{"compound": "BiAsSe", "space_group": "C2/m", "system": "under 1 GPa", "method": "PBEsol+D3(BJ)", "cell volume per atom [Å3/atom]": 25.1}
{"compound": "ScGe2TaO8", "space_group": "I-4m2", "method": "SCAN", "cell volume per atom [Å3/atom]": 11.3}
{"compound": "Hf2Nb2Al3", "space_group": "P6/mmm", "method": "DFT-PBEsol", "cell volume per atom [Å3/atom]": 17.5}
{"compound": "ordered Ga0.5Al0.5As0.5Sb0.5", "space_group": "Pmm2", "method": "DFT (r2SCAN)", "cell volume per atom [Å3/atom]": 25.9}
{"compound": "full-Heusler TiNi2In", "method": "DFT (r2SCAN)", "cell volume per atom [Å3/atom]": 14.0}
{"compound": "Ti2GaGe3", "space_group": "Amm2", "method": "DFT (r2SCAN)", "cell volume per atom [Å3/atom]": 15.9}
{"compound": "Ti2Zr2N3", "space_group": "C2/m", "method": "DFT-PBEsol", "cell volume per atom [Å3/atom]": 11.9}
{"compound": "Ge2SiC", "space_group": "P-4m2", "system": "under 6 GPa", "method": "DFT-PBEsol", "cell volume per atom [Å3/atom]": 15.5}
{"compound": "ordered Sn0.5Ge0.5O2", "space_group": "I-4m2", "system": "-0.8% equibiaxial strain in (001)", "method": "SG4", "cell volume per atom [Å3/atom]": 12.1}
{"compound": "CaAu2P4", "space_group": "I4/mmm", "method": "DFT (r2SCAN)", "cell volume per atom [Å3/atom]": 20.9}
{"compound": "ScGe2BiSe5", "space_group": "P3m1", "method": "DFT (LDA)", "cell volume per atom [Å3/atom]": 24.1}
{"compound": "SnAs2Te4", "space_group": "R-3m", "method": "rVV10", "cell volume per atom [Å3/atom]": 30.6}
{"compound": "ordered NbOI0.5Br1.5", "space_group": "P1", "method": "r2SCAN+D3(BJ)-ATM", "cell volume per atom [Å3/atom]": 24.3}
{"compound": "Ag2Pd3Sn2", "space_group": "R3m", "method": "OFR2", "cell volume per atom [Å3/atom]": 17.9}
{"compound": "ordered ZnCuAs0.75P0.25", "space_group": "I4mm", "method": "HISS", "cell volume per atom [Å3/atom]": 15.2}
{"compound": "AuGaTe2", "space_group": "P1", "system": "-1% biaxial strain in the (001) plane", "method": "r2SCAN+D3(BJ)", "cell volume per atom [Å3/atom]": 29.1}
{"compound": "ferroelectric LiTaO3", "space_group": "R3c", "system": "at 10 GPa", "method": "optPBE-vdW", "cell volume per atom [Å3/atom]": 10.1, "observed": "LiTaO3 (R3c) at ambient pressure: volume = 10.57 Å³/atom (293 K, diffraction)"}
{"compound": "ZrCo2BSi", "space_group": "I4mm", "method": "DFT-PBEsol", "cell volume per atom [Å3/atom]": 11.5}
{"compound": "Ti2CoS3", "space_group": "P6_322", "method": "DFT (r2SCAN)", "remark": "not the ground state", "cell volume per atom [Å3/atom]": 15.4}
{"compound": "LaCu4In", "space_group": "F-43m", "system": "+2% equibiaxial strain in (001)", "method": "r2SCAN+D3(BJ)", "cell volume per atom [Å3/atom]": 16.5}
{"compound": "SrPb5Te6", "space_group": "C2/m", "method": "AM05", "cell volume per atom [Å3/atom]": 34.3}
{"compound": "Mg3InN", "space_group": "Pm-3m", "method": "DFT (LDA)", "cell volume per atom [Å3/atom]": 15.9}
{"compound": "FePd2Cu", "space_group": "P4/mmm", "method": "optPBE-vdW", "cell volume per atom [Å3/atom]": 14.0}
{"compound": "A15 Ti3Pd", "method": "r2SCAN+SOC", "cell volume per atom [Å3/atom]": 16.0}
{"compound": "Rb2NaGaI4", "space_group": "P2/m", "system": "under 2 GPa", "method": "mBEEF", "cell volume per atom [Å3/atom]": 38.8}
{"compound": "CaTa2O6", "space_group": "P4/mmm", "method": "PET-OMat-S (machine-learned potential)", "cell volume per atom [Å3/atom]": 13.8, "observed": "CaTa2O6 (Pnma): volume = 12.41 Å³/atom (diffraction)"}
{"compound": "ordered Hf1.5Zr0.5S", "space_group": "P-3m1", "method": "DFT (r2SCAN)", "cell volume per atom [Å3/atom]": 19.6}
{"compound": "Ta2VSi2Ge", "space_group": "Cmmm", "method": "MACE-MPA-0 (machine-learned potential)", "cell volume per atom [Å3/atom]": 15.2}
{"compound": "Ca2AgAuO4", "space_group": "C2/m", "method": "MACE-MPA-0 (machine-learned potential)", "cell volume per atom [Å3/atom]": 14.3}
{"compound": "RuIr2", "space_group": "I4/mmm", "method": "DFT-PBEsol", "cell volume per atom [Å3/atom]": 13.8}
{"compound": "LiIn2BiS2", "space_group": "I-4m2", "method": "GAM", "cell volume per atom [Å3/atom]": 29.7}
{"compound": "Ir5Tl", "space_group": "Cmmm", "method": "PET-OMat-S (machine-learned potential)", "cell volume per atom [Å3/atom]": 15.8}